DFT results

r2SCAN gives sodium bismuthate(V) [No. 161] a formation enthalpy of -1.24 eV/atom. r2SCAN gives trilithium vanadate [No. 62] a net magnetic moment μ of 0.00 μ_B/atom. r2SCAN gives Ga5Pt3Si [No. 156] a net magnetic moment μ of 0.00 μ_B/atom. r²SCAN+U predicts that monoclinic CuMnO2 has a volume per atom of 11.6 Å³/atom. Measurements on CuMnO2 (C2/m) find a volume of 11.38 Å³/atom (diffraction). PBE (five facets) gives bcc Ta a γ_avg of 2.44 J/m2, a work function spread of 404 meV and a mean surface stress τ of 2.08 N/m. r2SCAN gives zincblende zinc(II) sulfide a calculated density of 4.13 g/cm³, an energy above the lowest-energy combination of other phases of -599 meV per atom and an atomization energy per atom of 3.19 eV/atom. In the lab, it shows a density of 4 g/cm³ (sphalerite, specific gravity) and a cohesive energy of 609 kJ/mol (zinc blende). HSE06 predicts that cubic double perovskite GaO6SbSr2 has a calculated minimum direct energy gap of 2.90 eV. r2SCAN predicts that NiSi3Th [No. 107] has a calculated density of 7.57 g/cm³, an energy above the lowest-energy combination of other phases of 83 meV per atom, an atomization energy per atom of 5.53 eV/atom and a DOS at the Fermi level of 0.40 per eV per atom. r2SCAN predicts that Ta6Be2B10H [P-62m] (no spin) has a formation enthalpy of -0.60 eV/atom. r2SCAN gives the (102) hafnium diarsenide surface [No. 62] an E_surf of 1.09 J/m2. r²SCAN+rVV10 gives the (10-10) AuBaH surface [No. 194] an E_surf of 0.66 J/m2. r²SCAN gives the Si(111) surface with 2/3 ML of F and 1/3 ML of H at a strain of +1% a depth of the valence band maximum below the vacuum level of 6.01 eV and an E_vac − E_CBM of 5.32 eV.